Simulation summary

According to DFT-PBEsol, Sc3HfCo4 [Pmmm] ((001) plane strained biaxially by -0.75%) has an atomic volume of 14.6 Å3/atom.
According to DFT-r2SCAN, Ag2CdSiTe4 [Ama2] has an atomic volume of 31.8 Å3/atom.
At the rev-vdW-DF2 level, ZrTiSi [P-62m] shows an atomic volume of 17.5 Å3/atom.
At the PBEsol+D3(BJ) level, Bi2InO4F [C2/m] shows an atomic volume of 13.7 Å3/atom.
At the PET-MAD-S 1.6 (machine-learned potential) level, Ba2SnIn [Cm] shows an atomic volume of 45.9 Å3/atom.
According to DFT-r2SCAN, Al2Ga2N3As [P3m1] (-3.6% uniaxial strain parallel to [0001]) has an atomic volume of 13.2 Å3/atom.
At the SevenNet-l3i5 (machine-learned potential) level, Cu5Ag4 [I4/m] shows an atomic volume of 14.7 Å3/atom.
At the DFT-PBEsol level, CdAsP [C2] shows an atomic volume of 20.4 Å3/atom.
At the PET-OMAD-S (machine-learned potential) level, Hf2TaCo9 [R-3m] shows an atomic volume of 12.1 Å3/atom.
According to rev-vdW-DF2, boron monosulfide [Fmm2] has an atomic volume of 13.8 Å3/atom.
At the mBEEF level, Hf6SnBi2 [P-62m] shows an atomic volume of 22.1 Å3/atom.
At the DFT-PBEsol level, Ga8Te3Se [Amm2] shows an atomic volume of 22.7 Å3/atom.
According to DFT-HSE06, Ir2Ga5 [C2/c] (-2% uniaxial strain parallel to [010]) has an atomic volume of 16.0 Å3/atom.
At the DFT-HSE06 level, scandium phosphide [P6_3/mmc] shows an atomic volume of 19.3 Å3/atom. Measurements on ScP (Fm-3m) find a volume of 18.74 Å³/atom (diffraction).
At the SevenNet-l3i5 (machine-learned potential) level, In3Ga2N5 [I-4m2] shows an atomic volume of 14.3 Å3/atom.
According to DFT-r2SCAN, Sr3MoO6 [C2/m] (at 20 GPa) has an atomic volume of 13.0 Å3/atom.
At the DFT-HSE06 level, Be3Hg2S3Te2 [I-4m2] shows an atomic volume of 21.7 Å3/atom.
At the DFT-PBEsol level, Fe5Hg [Cmmm] shows an atomic volume of 12.6 Å3/atom.
According to DFT-r2SCAN, CuNbMo14 [Cmmm] (at p = 8 GPa) has an atomic volume of 15.2 Å3/atom.
At the DFT-PBEsol level, Pb5Si3Ge2 [Cm] shows an atomic volume of 29.9 Å3/atom.
At the HISS level, SrNi2Ga2 [Fddd] shows an atomic volume of 18.6 Å3/atom.
At the rSCAN level, NaAlSiO4 [I-4] shows an atomic volume of 13.2 Å3/atom. Measurements on NaAlSiO4 (P32) find a volume of 13.44 Å³/atom (300 K, diffraction).
At the MACE-MPA-0 (machine-learned potential) level, Pt5Au [Cmmm] shows an atomic volume of 16.0 Å3/atom.
At the DFT-PBEsol level, Ru4Rh2NiAl7 [C2/m] shows an atomic volume of 12.9 Å3/atom.
At the DFT-r2SCAN level, Na2AgTlF6 [R3] (at 7.5 GPa) shows an atomic volume of 12.8 Å3/atom.
At the vdW-DF2 level, IrCo2Ni2 [C2/m] shows an atomic volume of 12.7 Å3/atom.
According to rev-vdW-DF2, FeGe2F6 [P-1] has an atomic volume of 15.8 Å3/atom.
At the DFT-HSE06 level, BAl3P3As [P3m1] shows an atomic volume of 18.8 Å3/atom.
According to DFT-HSE06, Lu2GeSe [R-3m] has an atomic volume of 23.7 Å3/atom.
At the DFT-r2SCAN level, rutile tin dioxide (+1.6% uniaxial strain parallel to [110]) shows an atomic volume of 12.2 Å3/atom. When unstrained SnO2 (P42/mnm) is measured, the volume is 11.91 Å³/atom (diffraction).
At the MEAM (force field) level, Pt4Ni5 [I4/mmm] shows an atomic volume of 12.8 Å3/atom.
At the DFT-PBEsol level, Ga5Al2Sb7 [I-4m2] (+1.2% uniaxial strain parallel to [001]) shows an atomic volume of 28.9 Å3/atom.